Computed values

| crystal | space group | case | theory | remark | result | observed |
|---|---|---|---|---|---|---|
| ordered In0.5GaAl0.5O3 | R3, #146 | - | SevenNet-l3i5 (machine-learned potential) | - | Voigt–Reuss–Hill shear modulus 81.28 GPa; E_Hill 213.0 GPa; elastic stiffness constant C11 332.6 GPa; elastic stiffness constant C12 153.7 GPa; elastic stiffness constant C13 107.3 GPa; elastic stiffness constant C33 294.1 GPa | - |
| ZrMo5N6 | C2/m, #12 | - | PET-OMAD-S (machine-learned potential) | - | incompressibility 322 GPa | - |
| w-boron nitride | - | +1.5% biaxial strain in the (0001) plane | mBJ | - | average electron effective mass 0.45 m₀ | - |
| NaBeSb | P63/mmc, #194 | -1.6% biaxial strain in the (0001) plane | DFT (r2SCAN) | - | lowest ω_opt(Γ) (< 0 if imaginary) 50.27 cm^-1 | - |
| Ba2BiTaO6 | Pmm2, #25 | - | rVV10 | - | theoretical density 6.988 g/cc; ⟨d_NN⟩ 2.152 Å; length of lattice vector a 4.093 Å; lattice parameter b 8.006 Å; c-axis lattice parameter 5.516 Å; average distance from the Ba site to its 6 nearest neighbors 2.827 Å | - |
| ordered Na0.5Li0.5Ta0.5Nb0.5O3 | R3, #146 | -0.75% biaxial strain in the (0001) plane | DFT-PBE | - | average volume per atom 12 Å3/atom | - |
| Pb6SeTe5 | P2/m, #10 | - | DFT-PBEsol | - | shortest Se nearest-neighbour distance 3.096 Å; longest Se bond length in the first coordination shell 3.105 Å | - |
| ordered W0.25Mo0.75S2 | Imm2, #44 | -2% biaxial strain in the (010) plane | PBE+D3(BJ) | - | length of lattice vector a 3.087 Å; lattice parameter b 24.33 Å; c-axis lattice parameter 5.347 Å; theoretical density 6.022 g/cc; ⟨d_NN⟩ 2.388 Å; shortest S nearest-neighbour distance 2.386 Å | - |
| Cd3SeTe2 | Imm2, #44 | +1.5% biaxial strain in the (010) plane, other dimensions held | DFT-PBEsol | - | average electron effective mass 0.05 m₀ | - |
| monoclinic scandium oxide | - | - | DFT-PBEsol | - | average volume per atom 11 Å3/atom | Sc2O3 (Ia-3): volume 11.89 Å³/atom (296 K, diffraction) |
| ordered Ga0.5Al0.5N | P3m1, #156 | +1% uniaxial strain along [0001] | MS2 | - | directional harmonic mean hole mass ⟨1/m_h*⟩⁻¹ 0.576 m₀; ΔE vs. the undeformed cell 1.127 meV atom⁻¹; uniaxial stress (tension positive) 3.395 GPa | - |
| TiTaAl6 | Cmmm, #65 | - | DFT (r2SCAN) | - | average volume per atom 16 Å3/atom | - |
| KLaHf2O6 | I-42m | -1.5% uniaxial strain along [001] | HSE06@PBE | - | computed energy gap 5.9 eV | - |
| ordered Al0.5In0.5CuO2 | P-3m1, #164 | - | MACE-MPA-0 (machine-learned potential) | without LO-TO splitting | ω_max(Γ) 711 cm^-1 | - |
| TlAlPAs | R3m, #160 | - | DFT-PBEsol | - | lowest ω_opt(Γ) (< 0 if imaginary) 47.82 cm^-1 | - |
| Ga7P3Sb4 | R3m, #160 | +1% uniaxial strain along [0001] | BLYP+D3(BJ) | - | ΔE vs. the undeformed cell 0.892 meV atom⁻¹; uniaxial stress (tension positive) 1.112 GPa | - |
| SrCaHfAlO6 | F-43m, #216 | -4.5% biaxial strain in the (001) plane | revTPSS | - | DOS within ~0.2 eV of E_F 0.410 states/eV per atom | - |
| Al2NP | R3m | +3% biaxial strain in the (0001) plane, other dimensions held | DFT (LDA) | without LO-TO splitting | ω_max(Γ) 632 cm^-1 | - |
| PdNi3Si4 | Pm, #6 | +1% uniaxial strain along [100] | DFT-PBE | - | longest Ni bond length in the first coordination shell 2.798 Å; mean transverse strain ε_trans -0.307 % | - |
| La2InGaO6 | R3 | - | MACE-MPA-0 (machine-learned potential) | - | elastic stiffness constant C44 39.70 GPa | - |
| W3Ge2Si4 | Fmm2, #42 | - | MACE-MPA-0 (machine-learned potential) | - | Voigt–Reuss–Hill shear modulus 170.9 GPa; E_Hill 419.1 GPa; isotropic Poisson ratio (VRH) 0.226; longitudinal sound velocity v_l (polycrystalline) 6.745 km/s; isotropic aggregate V_S 4.012 km/s; Debye characteristic temperature from elastic data 547.9 K | - |
| magnesium silicon nitride (MgSiN2) | R-3m, #166 | - | DFT-PBEsol | without LO-TO splitting | ω_max(Γ) 763 cm^-1 | MgSiN2 (wurtzite-derived orthorhombic, Pna21): highest zone-centre phonon 1026 cm⁻¹ (powder, Raman) |
| bismuth sulfide (Bi2S3) | R-3m, #166 | - | PBE+D3(BJ) | - | lowest ω_opt(Γ) (< 0 if imaginary) 43.43 cm^-1 | - |
| Bi2OSeCl2 | P-4m2, #115 | on the lattice of Bi2OSCl2 | DFT-PBEsol | - | lowest ω_opt(Γ) (< 0 if imaginary) -83.35 cm^-1 | - |